DFT results

Formula	Symmetry	Case	experiment	Functional	Remark	Heat of formation [eV per atom]
Bi3SSc4	Cmmm, no. 65	-	-	SevenNet-l3i5 (machine-learned potential)	-	-1.0
Hf5AgIn4	P4/mmm	-	-	GGA-PBEsol	-	-0.2
Ta3Nb5N8	P-6m2	P-6m2 order with 19% unlike pairs	-	DFT-LDA	doubtful: it includes the strain energy of another functional's geometry	-1.6
UB2C	R-3m	-	-	r²SCAN	doubtful	-0.5
Cr3Ge2W3	R32, no. 155	-	-	r²SCAN	-	0.1
Ni2Pd2Pt3	I4mm, no. 107	-	-	DFT-LDA	doubtful: it includes the strain energy of another functional's geometry	0.0
C2FeY2	C2/m, no. 12	FM spin arrangement	-	RPA@PBEsol	doubtful: it includes the strain energy of another functional's geometry	-0.4
Hf2Rh3	I4/mmm, no. 139	-	-	RPA@r2SCAN	doubtful: it includes the strain energy of another functional's geometry	-0.8
Ga6AsP5	R3	-	-	r²SCAN	-	-0.5
Cl3CsNa2	P-3m1, no. 164	-	-	GGA-PBEsol	-	-1.8
Pt2Ta3TiW2	I4mm, no. 107	-	-	DFT-LDA	doubtful: it includes the strain energy of another functional's geometry	-0.4
GaIn5P4Sb2	Cm, no. 8	-	-	PET-OMat-S (machine-learned potential)	-	-0.2
SSe3Sr4	P4/mmm, no. 123	-	-	SevenNet-0 (machine-learned potential)	-	-2.1
Pd2PtNiSi4	Amm2	-	-	OFR2	doubtful: it includes the strain energy of another functional's geometry	-0.5
Sr2NiH4	I4/mmm	-	-	vdW-DF-cx	-	-0.5
Li4Lu	I4/m, no. 87	-	-	r2SCAN+rVV10	-	0.1
La4Zn3	R-3	-	-	PET-MAD-S 1.6 (machine-learned potential)	-	-0.3
CuMnZr4	P4/mmm, no. 123	-	-	HSE	doubtful: it includes the strain energy of another functional's geometry	0.2
N2PbSiTi4	P2/m, no. 10	-	-	TM	-	-1.1
MoTe8W3	P-1, no. 2	-	-	r2SCAN+D3(BJ)-ATM	doubtful: it includes the strain energy of another functional's geometry	-0.2
Cs2F6LiRh	Fm-3m, no. 225	-	-	r²SCAN	-	-2.6
ZrAg3	Pm-3m	-	-	PET-OMat-S (machine-learned potential)	-	0.2
La4CuO7	C2/m	-	-	GGA-PBEsol	-	-3.1
Ta6InBi	Pm-3	-	-	r²SCAN	-	0.1
gallium(III) antimonide	Fm-3m, no. 225	-	GaSb (F-43m): formation enthalpy = -41.9 kJ/mol	GGA-PBEsol	-	0.0
Ba2IrS6	Fm-3m	-	-	SCAN	doubtful: it includes the strain energy of another functional's geometry	-0.9
BaO6SbTa	P312, no. 149	-	-	WC	doubtful: it includes the strain energy of another functional's geometry	-2.4
CdO5PtSr2	Immm, no. 71	-	-	HSE	doubtful: it includes the strain energy of another functional's geometry	-1.5
TeSeO4	C2	-	-	TM	doubtful: it includes the strain energy of another functional's geometry	-0.9
WNi2	C2/m	-	-	RPA@r2SCAN	-	0.1
Pt2Sn3	P6_3/mmc, no. 194	-	-	GGA-PBEsol	-	-0.5
FeNiPt2	P4/mmm, no. 123	-	-	GGA-PBEsol	-	-0.2